DFT results

Crystal; Symmetry; Functional; Result; observed
tolbachite (copper(II) chloride); -; GGA-PBE; "unit cell dimension a 7.898 Å; unit-cell parameter b 3.300 Å; c lattice constant 7.907 Å; β angle 124.54 degrees"; a = 6.799, b = 3.294, c = 6.772 Å (monoclinic layered, 2.55 K, neutron powder diffraction, on the paper's own axes)
wolframite-type MgMoO4; P2/c; DFT-LDA; "unit cell dimension a 4.639 Å; unit-cell parameter b 5.616 Å; c lattice constant 4.836 Å; β angle 89.96 degrees"; -
K3B6O10Cl; R3m; r²SCAN; "unit cell dimension a 10.073 Å; c lattice constant 8.860 Å"; a = 10.075, c = 8.864 Å (296 K, diffraction)
calcite-type gallium borate; R-3c; DFT-LDA; "unit cell dimension a 4.545 Å; c lattice constant 13.973 Å"; a = 4.571, c = 14.192 Å (single crystal, 293 K, single-crystal X-ray diffraction)
alpha-iron tetraphosphide; -; BLYP; "unit cell dimension a 4.726 Å; unit-cell parameter b 13.987 Å; c lattice constant 7.182 Å; β angle 101.61 degrees"; -
BaHgS2; Pmc21; HSE; "unit cell dimension a 4.241 Å; unit-cell parameter b 14.502 Å; c lattice constant 7.404 Å"; a = 4.217, b = 14.409, c = 7.335 Å (296 K, diffraction, on the paper's own axes)
chalcopyrite zinc tin arsenide; I-42d; B3LYP; "unit cell dimension a 5.980 Å; c lattice constant 11.973 Å"; a = 5.851, c = 11.704 Å (chalcopyrite, 298 K)
dinickel boride; I4/mcm; PBE+D3; "unit cell dimension a 4.929 Å; c lattice constant 4.213 Å"; a = 4.99, c = 4.244 Å (CuAl2 type)
Ni2ZrAl; Fm-3m; r²SCAN0; unit cell dimension a 6.068 Å; a = 6.123 Å (Cu2MnAl type)
δ-dinickel silicide; -; PBE0; "unit cell dimension a 5.100 Å; unit-cell parameter b 3.634 Å; c lattice constant 6.919 Å"; a = 5.007 Å (powder XRD at room temperature, on the paper's own axes)
BaLa2In2S7; Pbam; r²SCANh; "unit cell dimension a 11.671 Å; unit-cell parameter b 12.496 Å; c lattice constant 4.083 Å"; -
tetragonal silver indium selenide; -; revPBE; "unit cell dimension a 6.271 Å; c lattice constant 12.165 Å"; a = 6.102, c = 11.69 Å (chalcopyrite, 298 K)
PtHg; P4/mmm; rev-vdW-DF2; "unit cell dimension a 3.002 Å; c lattice constant 3.931 Å"; a = 2.971, c = 3.825 Å (diffraction)
monazite-type cerium phosphate; -; r²SCAN+rVV10; "unit cell dimension a 6.457 Å; unit-cell parameter b 7.014 Å; c lattice constant 8.196 Å; β angle 126.47 degrees"; b = 7.025 Å (powder X-ray diffraction, on the paper's own axes)
NdPt2; Fd-3m; GGA-PBE; unit cell dimension a 7.805 Å; a = 7.694 Å (C15 Cu2Mg type)
Heusler Ru2MnSi; Fm-3m; HSE; unit cell dimension a 5.887 Å; a = 5.887 Å (L21, 298 K)